Calculated properties

PBEsol predicts that the (0001) facet of FeCo$_2$ [P$\bar{3}$m1] (slab thickness = 12.3 Å) (remark: doubtful: it includes the strain energy of another functional's geometry) has a surface energy of 2.87 J/m².

Experimentally, undoped Sr3Ti2O7 (layered perovskite, I4/mmm) has a band gap of 3.2 eV. LAK predicts that Y at the Sr position ($\mathrm{Y_{Sr}}$) (12-fold site) in Ruddlesden–Popper Sr$_3$Ti$_2$O$_7$ (1 of 6 replaced) (remark: doubtful: the moment doesn't fit the electron count, so bands are partly filled on this k-mesh) has a calculated widest gap near the Fermi level of 2.905 eV and a calculated gap between filled and empty levels of 0.000 eV.

rev-vdW-DF2 predicts that a sheet of monoclinic Mo3ReS5Te3 [Cm] (layer number N = 1) (remark: doubtful: it includes the strain energy of another functional's geometry) has a formation energy of -0.45 eV per atom.

SCAN predicts that a neutral Zn vacancy ($\mathrm{V_{Zn}}$) (site 3 of 3) in MgHgZn$_3$S$_5$ [Cm] (cell size N$_{atoms}$ = 30) (remark: doubtful: the moment doesn't fit the electron count, so bands are partly filled on this k-mesh) has a net spin moment of the cell of 1 μB and a largest spin moment on one atom of 0.183 μB.

In experiments on CdTe (F-43m), the volume is 34.01 Å³/atom (diffraction). optB88-vdW predicts that zinc-blende CdTe [F-43m] has a volume of 36.5 Å³ per atom.

PBEsol predicts that the (110) facet of Ti$_3$Co$_2$NiSi$_3$ [Amm2] (slab thickness = 6.9 Å) has a mean distance to the nearest neighbour of 2.297 Å, a distance between the film's outermost nuclei of 6.451 Å and a shortest distance between two atoms of 2.199 Å.

HSEsol gives HfTiSe$_4$ [Pc] (remark: doubtful: the step to a band edge, which was taken from another method's bands, may not hold here) a calculated smallest direct gap of 0.882 eV.

PBE0@PBE gives a sheet of SnZnTe2 [R3m] (1 layer) (remark: doubtful) an ionization energy of 5.72 eV.

PBE+D3(BJ) predicts that a sheet of CdCl2 [R-3m] (1 layer) has a cleavage energy of 0.19 J/m².

PBE predicts that Al$_3$As$_2$P [Imm2] has a lattice constant a of 3.998 Å, a lattice constant b of 11.99 Å, a lattice constant c of 5.654 Å, a density of 3.206 g/cm³, a mean distance to the nearest neighbour of 2.419 Å and a mean distance from P to its 4 nearest neighbours of 2.398 Å.

r2SCAN predicts that a neutral Te antisite on the Sb site ($\mathrm{Te_{Sb}}$) (site 2 of 3) in ScSb$_3$Se$_2$Te$_4$ [Cm] (cell size N$_{atoms}$ = 30) (remark: doubtful: the moment doesn't fit the electron count, so bands are partly filled on this k-mesh) has a net spin moment of the cell of 0.778 μB and a largest spin moment on one atom of 0.128 μB.

HSE03 gives a neutral Al vacancy ($\mathrm{V_{Al}}$) (site 3 of 3) in ScAl$_3$O$_6$ [R3] (cell size N$_{atoms}$ = 40) a calculated widest gap near the Fermi level of 5.843 eV, a calculated gap between filled and empty levels of 0.107 eV, a net spin moment of the cell of 3 μB and a largest spin moment on one atom of 0.505 μB.

HSE06@PBE predicts that wolframite InTaO4 [P2/c] has a calculated smallest direct gap of 5.639 eV.

PBEsol gives the (010) facet of Hf$_3$TiO$_8$ [Immm] (slab thickness = 10.1 Å) an electron affinity of 5.05 eV.

PBE predicts that the (100) facet of CaNi$_2$As$_2$ [I4/mmm] (slab thickness = 8.2 Å) has a density of states within about 0.2 eV of the Fermi level of 0.607 states/eV per atom.

LDA gives ScNi$_2$ [Fd$\bar{3}$m] a density of states within about 0.4 eV of the Fermi level of 0.749 states/eV per atom.

PBE gives a neutral In vacancy ($\mathrm{V_{In}}$) (site 1 of 2) in In$_2$Ga$_2$As$_3$Sb [R3m] (cell size N$_{atoms}$ = 32) a mean outward shift of the defect site's first shell of neighbours of -0.300 Å and a largest shift of a host atom of 0.317 Å.

PBEsol gives a neutral Nb vacancy ($\mathrm{V_{Nb}}$) in HfTaNbN$_3$ [P2$_1$/m] (cell size N$_{atoms}$ = 24) a mean outward shift of the defect site's first shell of neighbours of 0.002 Å and a largest shift of a host atom of 0.214 Å.

LAK predicts that a neutral native Sc interstitial ($\mathrm{Sc_{i}}$) in Sc$_3$SnC [Pm$\bar{3}$m] (cell size N$_{atoms}$ = 35) has a density of states within about 0.4 eV of the Fermi level of 0.511 states/eV per atom.

r²SCAN+D3(BJ) predicts that Bi$_3$Sb$_3$Se$_4$S$_2$ [P3m1] has a density of states within about 0.4 eV of the Fermi level of 0.151 states/eV per atom.

PBE+SOC gives a sheet of TaW2S6 (remark: doubtful: it includes the strain energy of another functional's geometry) an energy of mixing from WS2 and TaS2 as such sheets of 8.375 meV/atom.

r2SCAN gives Ga2AlAs3 [Imm2] a formation energy of -0.51 eV per atom.

PBEsol predicts that TiMnZnPb [Pmm2] has a formation energy of 0.19 eV per atom.

r2SCAN gives Cl at the O position ($\mathrm{Cl_{O}}$) (site 1 of 2) in Ti$_3$O [P$\bar{3}$1c] (1 of 12 replaced) (remark: doubtful) a substitution energy of 5.38 eV.

HSE06 gives a neutral native O interstitial ($\mathrm{O_{i}}$) in Mn$_5$O$_8$ [C2/m] (cell size N$_{atoms}$ = 26) (remark: doubtful: this method may have relaxed the cell to another structure than the given one) a calculated widest gap near the Fermi level of 0.986 eV, a calculated gap between filled and empty levels of 0.986 eV, a net spin moment of the cell of 2 μB and a largest spin moment on one atom of 3.969 μB.

PBE gives S at the Te position ($\mathrm{S_{Te}}$) (5-fold site) in a sheet of lanthanum tritelluride (1 of 24 replaced) a density of states within about 0.4 eV of the Fermi level of 0.253 states/eV per atom.

PET-OMat-S (machine-learned potential) gives Hf at the Ti position ($\mathrm{Hf_{Ti}}$) in TiNi$_3$As$_4$ [P$\bar{3}$m1] (1 of 4 replaced) a substitution energy of -0.01 eV.

WC predicts that ScGaN$_2$ [R$\bar{3}$m] has a calculated widest gap near the Fermi level of 1.349 eV and a calculated gap between filled and empty levels of 1.349 eV.

SevenNet-0 (machine-learned potential) predicts that TaVN$_2$ [P$\bar{6}$m2] has a shear modulus (Hill average) of 92.84 GPa, a Young's modulus (Hill average) of 256.8 GPa, an elastic constant C11 of 569.8 GPa, an elastic constant C12 of 354.1 GPa, an elastic constant C13 of 165.7 GPa and an elastic constant C33 of 777.6 GPa.

PBEsol gives the (100) facet of NbWMoSi$_6$ [Fmm2] (slab thickness = 6.8 Å) a work function of 4.18 eV.

r²SCAN+D3(BJ) gives a sheet of CuSnO$_2$ [P4mm] (4-layer) (remark: doubtful) a density of states within about 0.2 eV of the Fermi level of 0.326 states/eV per atom.

Measurements on ZrS2 (P-3m1) find an ionisation energy of 6.9 eV (single crystal, (001) face, photoemission threshold). PBEsol gives the (100) facet of zirconium disulfide [Pca2$_1$] (slab thickness = 9.6 Å) an ionization energy of 4.20 eV.